Computed values

rVV10 run on NbMoWReSe8 (Pmm2), +1.5% biaxial strain in the (010) plane finished: atomic volume = 21.9 Å3/atom
DFT-HSE06 run on Ag2TlFeS4 (I-4), on the lattice of Ag2TlInS4 finished: net magnetic moment μ = 0.62 μB per atom
SevenNet-l3i5 (machine-learned potential) run on Fe1 Mn2 Ni1 (P2/m) finished: atomic volume = 10.7 Å3/atom
DFT-PBEsol run on Co2 Mg1 Mn1 (R3̄m) (remark: doubtful) finished: theoretical density = 6.915 g/cm³, mean nearest-neighbour distance = 2.470 Å, cell parameter a = 4.059 Å, c-axis lattice parameter = 9.952 Å, mean distance between the cobalt site and the 8 closest atoms = 2.486 Å
DFT-PBEsol run on Rh7 Ti1 (Fm3̄m), under biaxial strain of +2% in the (110) plane, other dimensions fixed (remark: doubtful: the k-mesh, or the interpolation on it, may be too coarse) finished: density of states within about 0.2 eV of the Fermi energy = 0.930 states/eV per atom
DFT-r2SCAN run on Ni3 Si2 Y1 (P6/mmm) finished: E_form = -0.73 eV per atom
SCAN run on Cd1 Cs1 Lu1 Se3 (Cmcm), using the CsLuCdTe₃ cell parameters (remark: doubtful) finished: hole effective mass (harmonic mean over directions) = 1.068 m₀
PET-OMAD-S (machine-learned potential) run on NiAs-type titanium(II) telluride (P6₃/mmc) finished: atomic volume = 20.5 Å3/atom; vs measured: volume = 20.34 Å³/atom (diffraction)